Benchmark for In4Se3 (Pnnm)

Debye temperature
- calculated, revTPSS: 187 K
- calculated, DFT (LDA): 194 K
- calculated, RPBE: 129 K
- calculated, DFT-PBEsol: 186 K
- calculated, DFT-HSE06: 175 K
- calculated, optB86b-vdW: 182 K
- calculated, HSE06+D3: 204 K
- calculated, AM05: 179 K
- calculated, vdW-DF3-opt2: 182 K
- calculated, PBE0: 177 K
- calculated, DFT-PBE: 166 K
- calculated, DFT-r2SCAN: 180 K
- calculated, PBE+D3: 186 K
- calculated, revPBE+D3: 190 K
- expt.: 198 K (from elastic constants, ultrasonic pulse-echo)

Band gap
- calculated, rVV10: 0.00 eV
- calculated, DFT-PBE: 0.17 eV
- calculated, DFT (LDA): 0.00 eV
- calculated, WC: 0.00 eV
- calculated, SCAN: 0.49 eV
- calculated, revPBE: 0.34 eV
- calculated, vdW-DF-cx: 0.00 eV
- calculated, DFT-r2SCAN: 0.49 eV
- calculated, revTPSS: 0.15 eV
- calculated, DFT-PBEsol: 0.00 eV
- calculated, PBE0: 1.42 eV
- calculated, r²SCAN+rVV10: 0.41 eV
- calculated, optB88-vdW: 0.11 eV
- calculated, DFT-HSE06: 0.69 eV
- expt.: 0.64 eV (orthorhombic, direct)
- expt.: 0.62 eV (optical measurement)
- expt.: 0.65 eV

Longitudinal speed of sound
- calculated, AM05: 2.91 km/s
- calculated, DFT-PBEsol: 3.09 km/s
- calculated, BEEF-vdW: 2.73 km/s
- calculated, revTPSS: 3.08 km/s
- calculated, vdW-DF3-opt2: 3.03 km/s
- calculated, DFT-PBE: 2.75 km/s
- calculated, vdW-DF-cx: 3.13 km/s
- calculated, LAK: 2.86 km/s
- calculated, DFT (LDA): 3.23 km/s
- calculated, revPBE+D3: 3.13 km/s
- calculated, DFT-r2SCAN: 2.93 km/s
- calculated, MS2: 3.05 km/s
- calculated, revPBE: 2.32 km/s
- calculated, rev-vdW-DF2: 3.01 km/s
- expt.: 3.15 km/s (polycrystal, ultrasonic measurement)